Calculated properties

compound & symmetry & functional & remark & highest zone-center phonon [cm-1] & measured \\
\hline
ZnCo2O4 & Fd-3m & r2SCAN+D3 & without LO-TO splitting & 732 & ZnCo2O4 (Fd-3m): highest zone-centre phonon 717.8 cm⁻¹ (film, resonance Raman) \\
tetragonal sodium thiophosphate & - & PBE & without LO-TO splitting & 540 & highest zone-centre phonon 570 cm⁻¹ (powder, 100 K, Raman) \\
zinc-blende InAs & F-43m & r2SCAN+D3 & without LO-TO splitting & 214 & highest zone-centre phonon 216.3 cm⁻¹ (Raman line scan) \\
pyrochlore neodymium zirconate & - & PBEsol & without LO-TO splitting & 742 & - \\
alpha-potassium hydrogen difluoride & - & BLYP & without LO-TO splitting & 1348 & highest zone-centre phonon 1450 cm⁻¹ (infrared absorption between 90 and 293 K) \\
monoclinic Ba$_2$CuO$_6$Te & C2/m & r2SCAN+rVV10 & without LO-TO splitting & 707 & - \\
alpha-KLuW & - & optB88-vdW & without LO-TO splitting & 909 & - \\
spinel zinc thiochromite & Fd$\bar{3}$m & rev-vdW-DF2 & without LO-TO splitting & 379 & - \\
cubic STO & - & LDA & without LO-TO splitting & 556 & highest zone-centre phonon 546.1 cm⁻¹ (cubic perovskite, single crystal, 300 K, FTIR reflectivity) \\
CInTi$_2$ MAX phase & - & HSE06+D3 & without LO-TO splitting & 687 & - \\
wurtzite indium(III) nitride & P6$_3$mc & PBE & without LO-TO splitting & 540 & InN (F-43m): highest zone-centre phonon 457 cm⁻¹ (film, Raman scattering) \\
RbFeMo2O8 & P-3m1 & rVV10 & without LO-TO splitting & 914 & - \\
diamond cubic silicon & Fd$\bar{3}$m & LAK & without LO-TO splitting & 524 & highest zone-centre phonon 520 cm⁻¹ (diamond cubic, single crystal, micro-Raman) \\
cryolite-type potassium hexafluoroyttrate & P2$_1$/c & PBE0 & without LO-TO splitting & 460 & - \\
tetragonal FeO$_4$Sb$_2$ & P4$_2$/mbc & PBE+D3 & D3 may have made this false; without LO-TO splitting & 686 & highest zone-centre phonon 709 cm⁻¹ (polarised Raman) \\
tetragonal erbium orthophosphate & - & vdW-DF2 & without LO-TO splitting & 968 & highest zone-centre phonon 1060 cm⁻¹ (single crystal, 295 K, polarised Raman scattering) \\